Calculated properties

With optB86b-vdW, we obtain for antiperovskite Ca₃OSn (-0.75% biaxial strain in the (001) plane) (remark: without LO-TO splitting) a highest phonon wavenumber at q = 0 (without LO–TO splitting) of 320 cm⁻¹.

With PBEsol, we obtain for orthorhombic CoCuSi₂ in Pmc2₁ (-1% biaxial strain in the (001) plane) a cell length a of 3.293 Å, a length of lattice vector b of 5.590 Å, a cell length c of 5.223 Å, a mass density of 6.171 g/cm³, an average nearest-neighbor distance of 2.272 Å and a shortest center-to-vertex distance in the Si coordination polyhedron of 2.236 Å.

With PBE, we obtain for ThCr2Si2-type KNi₂Se₂ in I4/mmm a cell length a of 3.962 Å, a cell length c of 13.10 Å, a mass density of 5.076 g/cm³, an average nearest-neighbor distance of 2.590 Å, a shortest center-to-vertex distance in the Ni coordination polyhedron of 2.384 Å and a longest Ni–neighbour distance in the first coordination sphere of 2.384 Å. When KNi2Se2 (I4/mmm) is measured, a = 3.893, c = 13.316 Å (ThCr2Si2-type tetragonal, 15 K, neutron powder diffraction).

With PW91, we obtain for WMoN2 in P3m1 (remark: doubtful) an average band velocity magnitude at EF of 3.283 10⁵ m/s.

Calculations on ScLiF4 in R-3m with PET-MAD-S 1.6+D3(BJ) (machine-learned potential) (remark: without LO-TO splitting) yield a highest phonon wavenumber at q = 0 (without LO–TO splitting) of 508 cm⁻¹.

With rev-vdW-DF2, we obtain for trigonal SSe₃TaW in P3m1 (remark: doubtful: it includes the strain energy of another functional's geometry) an enthalpy of formation of -0.74 eV/atom.

With LDA, we obtain for hexagonal Al₆BaHfNi₄ in P6/mmm (+1.2% biaxial strain in the (0001) plane) a DOS near EF (about ±0.4 eV) of 0.608 states/eV per atom.

Calculations on tetragonal Ba₂O₆SnZr in P4/mmm (+1.5% biaxial strain in the (100) plane) with WC yield an E(ε) − E(0) of 6.806 meV atom⁻¹ and a direction-averaged in-plane stress σip (positive for tension) of 4.895 GPa.

Calculations on orthorhombic MnPtSr in Imma with PBEsol (remark: not the ground state) yield an enthalpy of formation of -0.25 eV/atom.

Calculations on tetragonal AgI₅Li₄ in I4/mmm with vdW-DF-cx yield an enthalpy of formation of -1.46 eV/atom.

Calculations on orthorhombic HfNbO₄ in Cmmm with LAK (remark: doubtful: it includes the strain energy of another functional's geometry) yield an enthalpy of formation of -3.26 eV/atom.

Calculations on an isolated sheet of Al₂SSe with PW91 yield a calculated band gap of 2.04 eV.

Calculations on rhombohedral Bi₃S₆Sb in R-3m with PBE+D3(BJ) yield a mass density of 6.242 g/cm³, an average nearest-neighbor distance of 2.734 Å, a cell length a of 7.963 Å, a cell length c of 27.36 Å and a mean first-shell distance at the S site of 2.829 Å.

Calculations on tetragonal Al₂BaO₆Zr in P4/mmm (on the lattice of BaAl2TiO6) with PBE yield an orientationally averaged effective hole mass (harmonic average) of 1.894 mₑ.

Calculations on VMoN2 in P63/mmc (+1.6% biaxial strain in the (0001) plane, other dimensions held) with PBEsol yield a DOS near EF (about ±0.2 eV) of 0.331 states/eV per atom.

With r²SCAN+rVV10, we obtain for rhombohedral CNNbV in R3m (-2.4% biaxial strain in the (0001) plane, other dimensions held) a DOS near EF (about ±0.2 eV) of 0.393 states/eV per atom and an average band velocity magnitude at EF of 4.948 10⁵ m/s.

With PBEsol, we obtain for monoclinic Co₆Pd in C2/m a DOS near EF (about ±0.2 eV) of 1.053 states/eV per atom, a spin polarization around the Fermi energy of -73.72 % and a maximum local spin moment of 1.698 μB.

Calculations on BiSbSe3 in Cm with PBE+D3(BJ) (remark: doubtful: the gap is so narrow that the bands may be inverted) yield an orientationally averaged effective hole mass (harmonic average) of 0.379 mₑ.

With PBE+U, we obtain for Mn2CuAs2O8 in P21/c an enthalpy of formation of -1.75 eV/atom.

With MEAM (force field), we obtain for MnCo7 in P4/mmm (+2% biaxial strain in the (110) plane) an average volume per atom of 11.4 A^3/atom.

Calculations on 3C-CSi (at 4 GPa) with PBEsol+D3(BJ) yield an average volume per atom of 10.0 A^3/atom. In the lab, CSi (F-43m) at ambient pressure shows a volume of 10.35 Å³/atom (diffraction).

Calculations on RuIrCo2 in C2/m (-0.8% uniaxial strain along [010]) with LDA yield a DOS near EF (about ±0.2 eV) of 1.444 states/eV per atom, an average band velocity magnitude at EF of 3.324 10⁵ m/s, a spin polarization around the Fermi energy of -6.98 % and a maximum local spin moment of 1.219 μB.

With LAK, we obtain for orthorhombic Al₄GaIn₂Sb₇ in Imm2 a conduction-band effective mass of 0.07 mₑ.

Calculations on zinc-blende GaSb in F-43m (-0.8% uniaxial strain along [001]) with PBE+D3 yield an E(ε) − E(0) of 0.275 meV atom⁻¹ and a uniaxial stress (+ tensile, − compressive) of -0.393 GPa.

Calculations on alpha-Cr₂O₃ with PET-OMat-S (machine-learned potential) yield an average volume per atom of 10.3 A^3/atom. Experiment gives it a volume of 9.66 Å³/atom (diffraction).

Calculations on L10 FeNi in P4/mmm with MACE-MPA-0 (machine-learned potential) (remark: without LO-TO splitting) yield a highest phonon wavenumber at q = 0 (without LO–TO splitting) of 251 cm⁻¹.

With GFN1-xTB (tight binding), we obtain for trigonal Ge₃SiSn₂ in P3m1 (+1.5% biaxial strain in the (0001) plane, other dimensions held) an E(ε) − E(0) of 5.008 meV atom⁻¹ and a direction-averaged in-plane stress σip (positive for tension) of 1.881 GPa.

Calculations on trigonal MoS₈VW₂ in P3m1 with rSCAN yield a calculated band gap of 0.00 eV.

Calculations on VNb2CN2 in P-6m2 with PBE yield a DOS near EF (about ±0.2 eV) of 0.428 states/eV per atom.

With SevenNet-l3i5 (machine-learned potential), we obtain for orthorhombic GaS₄V in Cmmm (at 5 GPa) an average volume per atom of 17.9 A^3/atom.

Calculations on β-quartz O₂Si (+3% biaxial strain in the (0001) plane) with PBE0@PBE yield a calculated band gap of 8.00 eV. Measurements on unstrained O2Si (amorphous, fused silica) find a band gap of 9.0 eV (298 K).

With PBE, we obtain for tetragonal PbS₂Zn in P4mm (remark: doubtful: it includes the strain energy of another functional's geometry) an enthalpy of formation of -0.36 eV/atom.